Calculated properties

BaCaZr2O6 [P4/mmm], on the lattice of BaSrZr2O6 by LAK → calculated smallest direct gap 4.238 eV
SiHfO$_{4}$ [Cmmm] by hybrid DFT (HSE06) → calculated smallest direct gap 3.562 eV
TiGeO4 [Cmmm], +0.5% biaxial strain in the (010) plane by GW (G₀W₀@PBE) → calculated smallest direct gap 2.832 eV
SnHfO$_{4}$ [R-3m], at 7.5 gigapascals by WC → calculated smallest direct gap 2.880 eV
ZrHfO$_{4}$ [R-3m] by GW (G₀W₀@PBE) → calculated smallest direct gap 5.028 eV
Ti$_{2}$PbBaO$_{6}$ [P4mm] by hybrid DFT (HSE06) → calculated smallest direct gap 3.652 eV
ScInO$_{3}$ [R3c] by PBE0 → calculated smallest direct gap 5.151 eV
MoWO$_{6}$ [P4/n], +0.5% biaxial strain parallel to (001) by HSE06@PBE → calculated smallest direct gap 2.022 eV
SiO2 [P6222], -1% biaxial strain in the (11-20) plane by PBE+D3(BJ) → calculated smallest direct gap 5.931 eV [experiment: unstrained SiO2 (P42/mnm): optical gap = 8.75 eV (single crystal, 290 K, optical absorption threshold)]
RbKPtI6 [F-43m] by DFT (PBE) → calculated smallest direct gap 0.310 eV
Sb$_{2}$O$_{2}$ClBr, two-dimensional crystal by HSE06@PBE → calculated smallest direct gap 2.862 eV
Rb$_{4}$Br$_{3}$Cl [Im-3m], lattice parameters set to Cs$_{4}$Br$_{3}$Cl values by HSE06@PBE → calculated smallest direct gap 5.062 eV
PbSi2C3 [I-4m2] by DFT (PBEsol) → calculated smallest direct gap 1.039 eV
MoW$_{2}$S$_{3}$Se$_{3}$, two-dimensional crystal, in-plane ε$_{xx}$ = ε$_{yy}$ = +2% by GLLB-SC → calculated smallest direct gap 1.868 eV
Cu2ZnSnS3Se [P1] by PBE0 → calculated smallest direct gap 1.877 eV
MgSr$_{2}$BaGe$_{2}$O$_{8}$ [P-3m1], -1.5% biaxial strain parallel to (0001) by r2SCANh → calculated smallest direct gap 5.397 eV
TiZrBa$_{2}$O$_{6}$ [P4/mmm], under uniaxial strain of +1.6% in the [110] direction by LAK → calculated smallest direct gap 2.504 eV
In$_{2}$O$_{3}$ [P-3m1], lattice parameters set to Y$_{2}$O$_{3}$ values by DFT (r2SCAN) → calculated smallest direct gap 0.480 eV [experiment: unstrained In2O3 (Ia-3): band gap = 2.95 eV (ceramic, diffuse reflectance)]
GeSi$_{3}$ [R3m] by DFT (PBEsol) → calculated smallest direct gap 1.041 eV
In$_{2}$SeS, two-dimensional crystal, in-plane ε$_{xx}$ = ε$_{yy}$ = +1% by WC → calculated smallest direct gap 1.417 eV
SbF3 [Fm-3m] by PW91 → calculated smallest direct gap 3.612 eV
BPO$_{4}$ [P1] by DFT (PBEsol) → calculated smallest direct gap 5.526 eV
TlBiS2 [R-3m] by DFT (r2SCAN) → calculated smallest direct gap 0.727 eV [experiment: band gap = 0.4 eV]
BaO$_{2}$ [Pnma], at 3 gigapascals by HSE06@PBE → calculated smallest direct gap 5.373 eV
Sc$_{2}$YN$_{3}$ [P-3m1] by RPBE (remark: doubtful: the gap is so narrow that the bands may be crossed or inverted) → calculated smallest direct gap 0.776 eV
Al$_{3}$GaN$_{4}$ [P-43m] by AM05 → calculated smallest direct gap 3.335 eV [experiment: Al0.75Ga0.25N (alloy, wurtzite, P63mc): band gap = 5.25 eV (film, 300 K, deep-UV photoluminescence)]
ZrSi$_{2}$O$_{6}$ [C222], +2.4% biaxial strain parallel to (001) by PBE0@PBE → calculated smallest direct gap 7.749 eV
SnMg$_{4}$SiO$_{8}$ [F-43m], +1.5% biaxial strain parallel to (001) by PBE0@PBE → calculated smallest direct gap 5.359 eV
NbLaSr$_{2}$O$_{6}$ [Pmm2], +3% biaxial strain parallel to (001) by DFT (PBEsol) → calculated smallest direct gap 2.450 eV
BiScO$_{2}$Te [I4mm], -3% biaxial strain parallel to (110), zero out-of-plane strain by r2SCAN0 → calculated smallest direct gap 3.539 eV
RbNaO [P4/nmm], at 6 GPa by HSE06@PBE → calculated smallest direct gap 3.278 eV
InAl3O6 [R-3], on the lattice of InGa3O6 by DFT (PBE) → calculated smallest direct gap 3.183 eV